Simulation summary

Formula, Symmetry, Case, lab value, Theory, Calculated band gap [eV]
rutile-type silicon dioxide, -, -, "optical gap = 8.75 eV (single crystal, 290 K, optical absorption threshold)", GW (G0W0 from PBEsol), 8.23
Sn₂GePb₅, Cmm2, -, -, AM05, 0.00
face-centered cubic gold, -, +1.5% isotropic strain within the (111) plane, "unstrained Au (Fm-3m): band gap = 0 eV (a metal, no gap)", HSE, 0.00
ordered Ge₀.₅Sn₀.₅O₂, P2/c, -, -, HLE17, 1.90
Ga3AlN3As, P3m1, -, -, AM05, 0.00
CdIn2SiO6, R3, -, -, B3LYP, 3.37
Hf2Pd3Ag, P4mm, +1% uniaxial strain along [001], -, HSEsol+SOC, 0.00
CdGa₂Te₂Se₂, C2, -, -, HSE12, 2.16
cadmium germanium nitride (CdGeN₂), I4̄2d, -, -, DD-r²SCANH, 2.14
RbNaMg₂As₂ (rubidium sodium magnesium arsenide), P4mm, -, -, r²SCAN, 1.31
Ta2S5, Cmmm, -, -, HSE, 0.00
zinc blende ZnSe, -, at 0.5 GPa, "ZnSe (sphalerite, F-43m) at ambient pressure: band gap = 2.58 eV (at Γ)", N12-SX, 2.52
Sc3Rh2In3, P-62m, -, -, HSE, 0.00
BaSrSi, F-43m, -, -, LC-ωPBE, 4.60
zinc metavanadate (ZnV₂O₆), Amm2, -, "ZnV2O6 (C2/m): band gap = 2.09 eV (powder, diffuse reflectance)", HSE, 3.29
IrRh₃P₄S₄, R3, -, -, SCAN, 1.92